Calculated properties

Calculations on CsCl-type RuV with GGA-PBE yield a mass density of 9.319 g/cm^3, a nearest-neighbor distance averaged over all atoms of 2.601 Å, an a-axis length of 3.003 Å and a ⟨d⟩ from the V site to its 8 NNs of 2.601 Å. When RuV (Pm-3m) is measured, a = 3 Å (diffraction). With rVV10, we obtain for S3 Te1 W2 [P3m1] a mass density of 8.046 g/cm^3, a nearest-neighbor distance averaged over all atoms of 2.502 Å, an a-axis length of 3.302 Å, a lattice constant c of 12.93 Å and a ⟨d⟩ from the W site to its 6 NNs of 2.527 Å. Calculations on Pt1 Se4 Ti1 [P2/m] with PBE+D3(BJ) yield a mass density of 7.460 g/cm^3, a nearest-neighbor distance averaged over all atoms of 2.539 Å, an a-axis length of 5.648 Å, a unit-cell edge length b of 3.644 Å, a lattice constant c of 6.047 Å and a β angle of the conventional unit cell of 91.64 deg. Calculations on C4 Hf1 Si3 [P-4m2] with GGA-PBEsol yield a mass density of 5.560 g/cm^3, a nearest-neighbor distance averaged over all atoms of 1.933 Å, an a-axis length of 3.183 Å, a lattice constant c of 9.160 Å and a ⟨d⟩ from the Hf site to its 4 NNs of 2.117 Å. Calculations on Sb2Se2Te [R3m] with PBE+D3(BJ) yield a mass density of 6.300 g/cm^3, a nearest-neighbor distance averaged over all atoms of 2.909 Å, an a-axis length of 4.106 Å, a lattice constant c of 28.65 Å and a ⟨d⟩ from the Sb site to its 6 NNs of 2.941 Å. In the lab, it shows a = 4.112, c = 29.495 Å (diffraction). With GGA-PBE, we obtain for Au1 Cl3 Cs1 Li1 [Ama2] a mass density of 3.904 g/cm^3, a nearest-neighbor distance averaged over all atoms of 2.538 Å, an a-axis length of 5.782 Å, a unit-cell edge length b of 13.10 Å, a lattice constant c of 9.954 Å and a ⟨d⟩ from the Li site to its 2 NNs of 2.368 Å. Calculations on C1 Ge7 [P-43m] with GGA-PBEsol yield a mass density of 5.444 g/cm^3, a nearest-neighbor distance averaged over all atoms of 2.229 Å, an a-axis length of 5.415 Å and a ⟨d⟩ from the C site to its 4 NNs of 2.106 Å. Calculations on Mg1 Sn2 Te4 Zn1 [Pm] (under an applied pressure of 3 GPa) with GGA-PBEsol yield a mass density of 5.843 g/cm^3, a nearest-neighbor distance averaged over all atoms of 2.715 Å and a ⟨d⟩ from the Sn site to its 4 NNs of 3.034 Å. Calculations on cubic SrTiO3 [Pm-3m] with r²SCAN yield a mass density of 5.084 g/cm^3, a nearest-neighbor distance averaged over all atoms of 2.119 Å, an a-axis length of 3.913 Å and a ⟨d⟩ from the Sr site to its 12 NNs of 2.767 Å. Experiment gives it a density of 5.13 g/cm³ (synthetic) and a = 3.905 Å (cubic perovskite, bulk). Calculations on C2 Hf1 Ti1 [Pmmn] with GGA-PBEsol yield a mass density of 9.357 g/cm^3, a nearest-neighbor distance averaged over all atoms of 2.194 Å, an a-axis length of 3.153 Å, a unit-cell edge length b of 4.476 Å, a lattice constant c of 6.296 Å and a ⟨d⟩ from the C site to its 9 NNs of 2.518 Å. With rev-vdW-DF2, we obtain for As1 Br1 Cd1 Si1 [P3m1] a mass density of 4.436 g/cm^3, a nearest-neighbor distance averaged over all atoms of 2.604 Å, an a-axis length of 4.329 Å, a lattice constant c of 13.62 Å and a ⟨d⟩ from the Br site to its 3 NNs of 2.729 Å. Calculations on La2 O6 Ti1 Y1 [P3m1] with GGA-PBE yield a mass density of 6.003 g/cm^3, a nearest-neighbor distance averaged over all atoms of 2.276 Å, an a-axis length of 3.795 Å, a lattice constant c of 11.32 Å and a ⟨d⟩ from the Ti site to its 4 NNs of 2.160 Å. With GGA-PBEsol, we obtain for antiperovskite Ca3SnO [Pm-3m] a mass density of 3.877 g/cm^3, a nearest-neighbor distance averaged over all atoms of 2.588 Å, an a-axis length of 4.780 Å and a ⟨d⟩ from the Ca site to its 2 NNs of 2.390 Å. In the lab, Ca3SnO (Pm-3m) shows a = 4.827 Å (single crystal, 295 K, single-crystal X-ray diffraction). With GGA-PBE, we obtain for α-molybdenum disilicide a mass density of 6.210 g/cm^3, a nearest-neighbor distance averaged over all atoms of 2.603 Å, an a-axis length of 3.215 Å, a lattice constant c of 7.868 Å and a ⟨d⟩ from the Mo site to its 10 NNs of 2.622 Å. Experiment gives it a density of 6.24 g/cm³ (tetragonal, theoretical density) and a = 3.2, c = 7.88 Å (tetragonal). Calculations on cubic lithium bismuthide [Fm-3m] ((001) in-plane biaxial strain of -1.2%) with GGA-PBEsol yield a mass density of 5.255 g/cm^3, a nearest-neighbor distance averaged over all atoms of 2.868 Å, a shortest Li nearest-neighbour distance of 2.868 Å, a largest Li–ligand distance in the first coordination shell of 2.868 Å and a lattice strain Δd/d0 of the (001) planes of 1.420 %. Experiment gives unstrained Li3Bi (Fm-3m) a density of 5.06 g/cm³. With r²SCAN, we obtain for Cr2B [I4/mcm] a mass density of 6.902 g/cm^3, a nearest-neighbor distance averaged over all atoms of 2.160 Å, an a-axis length of 5.106 Å, a lattice constant c of 4.238 Å and a ⟨d⟩ from the Cr site to its 15 NNs of 2.508 Å. In experiments on Cr2B (I4/mcm), the density is 6.53 g/cm³ (CuAl2 type, theoretical (X-ray) density) and a = 5.18, c = 4.32 Å (CuAl2 type).